[TASK] rhombohedral CCl2Lu2 in R-3m, rhombohedral, external pressure of 1 GPa: calculated band gap = 1.69 eV
[r²SCAN] tetragonal AgCoLa2 in P4/mmm, tetragonal (remark: doubtful): mean carrier speed at the Fermi energy = 3.649 10⁵ m/s
[r²SCAN] triclinic Co4Ge4TaV3 in P-1, triclinic: volume per atom = 12.9 Å^3/atom
[DD-r2SCANH] MgGeO3 in R32: calculated direct gap E_g,dir = 6.399 eV [experiment: MgGeO3 (Pbca): optical gap = 5.68 eV (polycrystal, 295 K, diffuse reflectance)]
[PBEsol] triclinic Au3CuNi2Pt6Rh4 in P1, triclinic: volume per atom = 14.3 Å^3/atom
[rSCAN] YGeTaO6 in P-31c (remark: doubtful: it includes the strain energy of another functional's geometry): formation enthalpy = -2.94 eV per atom
[r²SCAN] tetragonal Si2Sn in I4/mmm, tetragonal: electronic density of states near the Fermi level (within about 0.2 eV) = 0.452 states/eV per atom, mean carrier speed at the Fermi energy = 12.55 10⁵ m/s, total-energy difference E − E_Pm = 415.7 meV/atom
[r²SCAN] trigonal Ga2InPt2Sc in P-3m1, trigonal, external pressure of 2.5 GPa: lattice constant a = 4.373 Å, lattice parameter c = 6.165 Å, mass density = 11.21 g/cc, average nearest-neighbor distance ⟨d_NN⟩ = 2.660 Å, shortest Pt nearest-neighbour distance = 2.529 Å, maximum distance from Pt to its first-shell neighbors = 3.308 Å
[HSE06] monoclinic AsGa4NP2 in Cm, monoclinic, ε_[001] = -1.5%, uniaxial: calculated direct gap E_g,dir = 0.562 eV
[PBE0@PBE] Cd3Bi2S2Cl8 in C2/m: calculated direct gap E_g,dir = 4.474 eV
[r²SCAN] monoclinic CdPb6Se8Sn in P2/m, monoclinic, ε_[100] = -0.5%, uniaxial: volume per atom = 28.3 Å^3/atom
[MS-PBEl] Fe3CoPdCu in P3m1: electronic density of states near the Fermi level (within about 0.2 eV) = 0.711 states/eV per atom, spin polarization near E_F = -60.94 %, maximum atom-resolved spin moment = 2.782 μ_B
[PBEsol+D3] InSbS3Se in P1 (remark: doubtful: it includes the strain energy of another functional's geometry): formation enthalpy = -0.24 eV per atom
[PET-OMAD-S (machine-learned potential)] rhombohedral Al4HgSb4Te in R3m, rhombohedral: volume per atom = 30.1 Å^3/atom
[PET-OMat-S (machine-learned potential)] rhombohedral Fe3O8SbZn2 in R-3m, rhombohedral: elastic constant C44 = 57.46 GPa, Poisson's ratio (Hill) = 0.302, longitudinal wave velocity of the polycrystalline aggregate = 6.278 km s⁻¹, S-wave velocity of the polycrystalline material = 3.345 km s⁻¹, Debye temperature from elastic constants = 489.7 K
[SevenNet-l3i5 (machine-learned potential)] hexagonal C2CdGaZr4 in P-6m2, hexagonal: elastic constant C44 = 47.13 GPa, Poisson's ratio (Hill) = 0.291, longitudinal wave velocity of the polycrystalline aggregate = 5.065 km s⁻¹, S-wave velocity of the polycrystalline material = 2.748 km s⁻¹, Debye temperature from elastic constants = 348.3 K
[r²SCAN] tetragonal Ge2LaNiRu in I-4m2, tetragonal: calculated band gap = 0.00 eV
[HSEsol] monoclinic Al5TiZn2 in C2/m, monoclinic: volume per atom = 15.7 Å^3/atom
[PET-OMAD-S (machine-learned potential)] YTiVIr2 in I-4m2: formation enthalpy = -0.62 eV per atom
[HSE06+D3] orthorhombic CFN in Imm2, orthorhombic: m_e* = 0.77 m₀
[r2SCAN+D3(BJ)] WMo2TiSe8 in P3m1: formation enthalpy = -0.81 eV per atom
[PBEsol] hexagonal Bi2PSc6 in P-62m, hexagonal: calculated band gap = 0.00 eV
[PBEsol] α-magnesium pyrophosphate in P21/c, monoclinic: ε(0) = 7.0 [experiment: static permittivity = 6.1 (α, ceramic, microwave frequency)]
[PBEsol] γ''-NbNi3 in I4/mmm, -2% uniaxial strain along [001]: volume per atom = 11.8 Å^3/atom [experiment: unstrained NbNi3 (I4/mmm): volume = 12.14 Å³/atom (diffraction)]